formula & space group & system & observed & functional & remark & result \\
\hline
tetragonal AgAs$_2$Ga$_3$Se$_2$ & P-4m2 & indium at the gallium position (next to 2 As and 2 Se), 1-in-12 replacement & - & r2SCAN & - & calculated largest energy gap near the Fermi level 0.381 eV; calculated HOMO-LUMO energy gap ΔE$_{HL}$ 0.381 eV \\
trigonal FeIO$_6$Rb & P312 & neutral interstitial oxygen, calculated in a cell of 27 atoms & - & PBE0-1/3 & doubtful: the run may have ended in a false, metastable or unconverged electronic or spin state & calculated largest energy gap near the Fermi level 2.591 eV; calculated HOMO-LUMO energy gap ΔE$_{HL}$ 0.000 eV \\
LaSF & Pnma & Br substituting for F, 1 in 8 & undoped LaSF (P4/nmm): optical gap = 2.8 eV (at an unstated temperature) & DSH & - & calculated largest energy gap near the Fermi level 4.452 eV; calculated HOMO-LUMO energy gap ΔE$_{HL}$ 4.452 eV \\
rhombohedral HgS$_2$Zn & R3m & - & - & GW (G₀W₀@r2SCAN) & - & calculated largest energy gap near the Fermi level 0.970 eV; calculated HOMO-LUMO energy gap ΔE$_{HL}$ 0.970 eV \\
orthorhombic AsGePZn & I2$_1$2$_1$2$_1$ & silicon at the germanium position, 1-in-8 replacement & - & LDA & - & calculated largest energy gap near the Fermi level 0.814 eV; calculated HOMO-LUMO energy gap ΔE$_{HL}$ 0.814 eV \\
MgO & Fm-3m & Ni substituting for Mg, 1 in 27 & undoped MgO (Fm-3m): band gap = 7.6 eV & PBEsol & - & calculated largest energy gap near the Fermi level 1.774 eV; calculated HOMO-LUMO energy gap ΔE$_{HL}$ 1.774 eV \\
tetragonal InPt$_2$SbTi$_2$ & I-42d & - & - & r2SCAN & - & calculated largest energy gap near the Fermi level 0.924 eV; calculated HOMO-LUMO energy gap ΔE$_{HL}$ 0.924 eV \\
rhombohedral C$_2$LiLuO$_6$ & R-3 & cadmium at the lutetium position, 1-in-4 replacement & - & HSE06 & - & calculated largest energy gap near the Fermi level 5.944 eV; calculated HOMO-LUMO energy gap ΔE$_{HL}$ 0.000 eV; cell spin magnetic moment 1 Bohr magnetons; maximum spin magnetic moment on a single atom 0.088 Bohr magnetons \\
orthorhombic CsNO$_3$Os & Pnma & fluorine at the oxygen position (3-fold site), 1-in-12 replacement & - & HSE06 & doubtful & calculated largest energy gap near the Fermi level 2.594 eV \\
orthorhombic InLaTe$_3$Zn & Cmcm & boron at the zinc position, 1-in-6 replacement & - & WC & - & calculated largest energy gap near the Fermi level 0.742 eV; calculated HOMO-LUMO energy gap ΔE$_{HL}$ 0.000 eV \\
Mg2Si & Fm-3m & Sb substituting for Si, 1 in 16 & undoped Mg2Si (cubic, Fm-3m): band gap = 0.77 eV & HSE06 & - & calculated largest energy gap near the Fermi level 0.457 eV; calculated HOMO-LUMO energy gap ΔE$_{HL}$ 0.000 eV \\
rhombohedral LiH$_3$N$_3$C$_3$O$_3$Cl & R3m & - & - & LDA & - & calculated largest energy gap near the Fermi level 4.673 eV; calculated HOMO-LUMO energy gap ΔE$_{HL}$ 4.673 eV \\
tetragonal Al$_3$Ga$_2$Sb$_5$ & I-4m2 & - & - & PBEsol & - & calculated largest energy gap near the Fermi level 0.743 eV; calculated HOMO-LUMO energy gap ΔE$_{HL}$ 0.743 eV \\
Zn6S4SeTe & Cm & - & - & LDA & - & calculated largest energy gap near the Fermi level 0.799 eV; calculated HOMO-LUMO energy gap ΔE$_{HL}$ 0.799 eV \\
chalcopyrite silver gallium telluride & - & platinum at the silver position, 1-in-10 replacement & undoped AgGaTe2 (I-42d): band gap = 1.15 eV & r2SCAN & - & calculated largest energy gap near the Fermi level 0.327 eV; calculated HOMO-LUMO energy gap ΔE$_{HL}$ 0.000 eV \\
monoclinic PdS$_3$Si & C2/m & - & - & r2SCANh & - & calculated largest energy gap near the Fermi level 2.051 eV; calculated HOMO-LUMO energy gap ΔE$_{HL}$ 2.051 eV \\